DFT results

Co3Ag2Cu2 [Cm]
functional: PBEsol
unit-cell parameter a: 10.55 Å
b lattice parameter: 2.637 Å
unit-cell edge length c: 6.533 Å
density: 9.811 g/cm³
average nearest-neighbor distance: 2.467 Å
angle β between the conventional lattice vectors a and c: 104.6 °

TiSiC2 [P-4m2]
functional: r2SCAN
unit-cell parameter a: 3.189 Å
unit-cell edge length c: 4.617 Å
density: 3.535 g/cm³
average nearest-neighbor distance: 1.941 Å

Ni7PtSn8 [P-3m1], -1.5% uniaxial strain along [1-100]
functional: r2SCAN
unit-cell parameter a: 7.870 Å
unit-cell edge length c: 5.124 Å
density: 9.294 g/cm³
average nearest-neighbor distance: 2.569 Å
shortest Ni–X distance (X in the first shell): 2.562 Å
maximum first-shell bond length around nickel: 2.663 Å

WIrCo2 [Cmcm], -1.6% biaxial strain in the (010) plane
functional: PBEsol
unit-cell parameter a: 5.207 Å
b lattice parameter: 9.054 Å
unit-cell edge length c: 4.084 Å
density: 17.04 g/cm³
average nearest-neighbor distance: 2.512 Å
shortest W–X distance (X in the first shell): 2.526 Å

InSb4Te7 [P-3m1], +0.8% biaxial strain in the (0001) plane
functional: r2SCAN+D3(BJ)
unit-cell parameter a: 4.322 Å
unit-cell edge length c: 23.93 Å
density: 6.415 g/cm³
average nearest-neighbor distance: 3.041 Å
shortest Te–X distance (X in the first shell): 3.010 Å
maximum first-shell bond length around tellurium: 3.179 Å

Ge3Si4C3 [R3m], at 3 GPa
functional: r2SCAN
unit-cell parameter a: 3.399 Å
unit-cell edge length c: 43.82 Å
density: 4.161 g/cm³
average nearest-neighbor distance: 1.979 Å
shortest Ge–X distance (X in the first shell): 2.068 Å
maximum first-shell bond length around germanium: 2.396 Å

Ta2Ag9Ni [P4/mmm]
functional: r2SCAN
unit-cell parameter a: 4.119 Å
unit-cell edge length c: 12.03 Å
density: 11.32 g/cm³
average nearest-neighbor distance: 2.848 Å

Ca2FeO3Cl [P4/nmm]
functional: r2SCAN+D3(BJ)
unit-cell parameter a: 3.825 Å
unit-cell edge length c: 13.55 Å
density: 3.676 g/cm³
average nearest-neighbor distance: 2.176 Å
expt.: a = 3.839, c = 13.673 Å

NiIn5 [I4/mcm], -0.75% biaxial strain in the (001) plane
functional: r2SCAN
unit-cell parameter a: 6.969 Å
unit-cell edge length c: 10.92 Å
density: 7.927 g/cm³
average nearest-neighbor distance: 2.830 Å
shortest Ni–X distance (X in the first shell): 2.729 Å
maximum first-shell bond length around nickel: 2.880 Å

Ba2Ir2Al7Cd [P2/m]
functional: r2SCAN
unit-cell parameter a: 7.915 Å
b lattice parameter: 4.139 Å
unit-cell edge length c: 8.223 Å
density: 5.936 g/cm³
average nearest-neighbor distance: 2.687 Å
angle β between the conventional lattice vectors a and c: 94.12 °

bismuth selenochloride [P2_1/m]
functional: HSE06+D3
unit-cell parameter a: 6.226 Å
b lattice parameter: 4.108 Å
unit-cell edge length c: 7.211 Å
density: 5.824 g/cm³
average nearest-neighbor distance: 2.842 Å
angle β between the conventional lattice vectors a and c: 90.86 °

Hf2CrSi2 [C2/m], no spin
functional: r2SCAN
unit-cell parameter a: 10.32 Å
b lattice parameter: 3.657 Å
unit-cell edge length c: 9.609 Å
density: 9.695 g/cm³
average nearest-neighbor distance: 2.491 Å

Fe3Co4Pd [Pm], -1.5% biaxial strain in the (001) plane
functional: PBEsol
unit-cell parameter a: 5.584 Å
b lattice parameter: 2.735 Å
unit-cell edge length c: 5.927 Å
density: 9.350 g/cm³
average nearest-neighbor distance: 2.402 Å
shortest Pd–X distance (X in the first shell): 2.537 Å

Ti2NbTe4 [C2/m]
functional: r2SCAN
unit-cell parameter a: 14.60 Å
b lattice parameter: 3.865 Å
unit-cell edge length c: 7.055 Å
density: 6.601 g/cm³
average nearest-neighbor distance: 2.785 Å
angle β between the conventional lattice vectors a and c: 117.9 °

C2N2O6S2 [C2/c], at 1.5 GPa
functional: r2SCAN+D3(BJ)
unit-cell parameter a: 6.594 Å
b lattice parameter: 7.651 Å
unit-cell edge length c: 11.30 Å
density: 2.483 g/cm³
average nearest-neighbor distance: 1.350 Å
shortest N–X distance (X in the first shell): 1.279 Å

Sb4SeTe5 [Imm2]
functional: r2SCAN
unit-cell parameter a: 4.331 Å
b lattice parameter: 6.280 Å
unit-cell edge length c: 22.80 Å
density: 6.450 g/cm³
average nearest-neighbor distance: 3.014 Å
shortest Se–X distance (X in the first shell): 2.905 Å

brownmillerite barium indate, +1% uniaxial strain along [010]
functional: r2SCAN
unit-cell parameter a: 16.62 Å
b lattice parameter: 6.207 Å
unit-cell edge length c: 5.982 Å
density: 6.288 g/cm³
average nearest-neighbor distance: 2.221 Å
shortest Ba–X distance (X in the first shell): 2.647 Å
expt.: Ba2In2O5 (Ima2): a = 16.754, b = 6.105, c = 5.973 Å (diffraction, on the paper's own axes)

lithium nitride [Pm-3m]
functional: HSE06
unit-cell parameter a: 3.849 Å
density: 1.014 g/cm³
average nearest-neighbor distance: 1.925 Å
shortest distance between lithium and a neighbouring atom: 1.925 Å
expt.: Li3N (phase not stated): density = 1.27 g/cm³ (hexagonal)

Li2Ti7Nb6O30 [P3]
functional: HSE06
unit-cell parameter a: 5.123 Å
unit-cell edge length c: 23.28 Å
density: 4.351 g/cm³
average nearest-neighbor distance: 1.869 Å
shortest Li–X distance (X in the first shell): 1.927 Å
maximum first-shell bond length around lithium: 2.042 Å

FeB [Pnma], spins ferromagnetic
functional: PBEsol
unit-cell parameter a: 5.315 Å
b lattice parameter: 2.941 Å
unit-cell edge length c: 3.958 Å
density: 7.157 g/cm³
average nearest-neighbor distance: 1.955 Å
expt.: FeB (Pnma): a = 5.502, b = 2.948, c = 4.06 Å (300 K, diffraction, on the paper's own axes), density = 6.75 g/cm³

ThCuPO [P4/nmm]
functional: r2SCAN
unit-cell parameter a: 3.893 Å
unit-cell edge length c: 8.306 Å
density: 9.038 g/cm³
average nearest-neighbor distance: 2.392 Å
expt.: a = 3.894 Å

BaSe2Mo2O11 [Cmc21]
functional: PBEsol
unit-cell parameter a: 15.90 Å
b lattice parameter: 7.909 Å
unit-cell edge length c: 7.796 Å
density: 4.494 g/cm³
average nearest-neighbor distance: 1.797 Å
shortest Mo–X distance (X in the first shell): 1.720 Å
expt.: a = 15.883, b = 7.887, c = 7.78 Å (single crystal, single-crystal diffraction, on the paper's own axes)

RbAsH4 [C2]
functional: PBEsol
unit-cell parameter a: 7.517 Å
b lattice parameter: 4.661 Å
unit-cell edge length c: 6.219 Å
density: 2.651 g/cm³
average nearest-neighbor distance: 1.849 Å
angle β between the conventional lattice vectors a and c: 109.0 °

Hf4SnS9Se [P3m1], at 2 GPa
functional: HSE06+D3
unit-cell parameter a: 3.604 Å
unit-cell edge length c: 28.82 Å
density: 6.149 g/cm³
average nearest-neighbor distance: 2.533 Å
shortest Se–X distance (X in the first shell): 2.637 Å
maximum first-shell bond length around selenium: 2.637 Å